Simulation summary

Crystal; Symmetry; experimental value; Method; Remark; net spin moment [μ_B/atom]
Mg15CrSi8O32; #12; -; r2SCAN0; the magnetic order is undecided; 0.07
RhIr4; #87; -; DFT (r2SCAN); -; 0.00
BiHgO3; #146; -; r2SCAN+rVV10; -; 0.00
Pb2Bi2NiTi3O12; #1; -; r2SCAN+U+rVV10; -; 0.00
ScRh3Si2; #191; -; DFT (r2SCAN); -; 0.00
Ca2Mo3O8; #2; -; r2SCAN+U; the magnetic order is undecided; 0.15
XeNO3F; P21/c; -; r2SCAN+rVV10; -; 0.00
Sr2LaFe2O7; I4/mmm; -; r2SCAN+U; the magnetic order is undecided; 0.75
RbTbTe2; R-3m; -; r2SCAN+rVV10; 4f moments left out; 0.00
Ac3Cu; #63; -; DFT (r2SCAN); -; 0.00
chalcopyrite Ga0.5Al0.5As; #122; -; r2SCAN+rVV10; -; 0.00
Co5Al6; #71; -; DFT (PBEsol); -; 0.00
rock-salt YN; -; -; DFT (r2SCAN); -; 0.00
K2Cu2SnTe4; #42; -; r2SCAN+rVV10; -; 0.00
Ca3La2Ag3VF18; Pm; -; PBE0; -; 0.07
Pd8Si; #139; -; DFT (r2SCAN); -; 0.00
Cu8Ga7BO16; #1; -; DFT (r2SCAN); -; 0.00
CsBO2; #167; -; DFT (r2SCAN); -; 0.00
ordered Mg0.25Zn0.75S; #31; -; DFT (r2SCAN); -; 0.00
GdH2Cl; #166; -; r2SCAN+rVV10; -; 0.00
Zn2SnS4; #121; -; DFT (r2SCAN); -; 0.00
TiMo2C2; C2/c; -; DFT (r2SCAN); -; 0.00
La2Sn2O7; #227; -; r2SCANh; -; 0.00
Sc7In8NbF48; #148; -; PBE0; the magnetic order is undecided; 0.03
TbIrSn; P-62m; -; DFT (r2SCAN); 4f moments left out; 0.00
Rb2LiGaF6; #166; -; r2SCAN+rVV10; -; 0.00
pyrochlore Ho2Mn2O7; -; saturation moment per atom = 1.127 μB (powder, SQUID saturation magnetisation at 5 K); r2SCAN+rVV10; "4f moments left out; the magnetic order is undecided"; 0.55
Sr7Cu16MnO24; C2; -; r2SCAN+U; the magnetic order is undecided; 0.10
GaV3N2; #194; -; DFT (r2SCAN); -; 0.00
Ta18AgGe11; C2; -; DFT (r2SCAN); -; 0.00
La4AuO4I3; Amm2; -; r2SCAN+rVV10; -; 0.00
Ba2Co(PO4)2; #14; -; r2SCAN+U; -; 0.00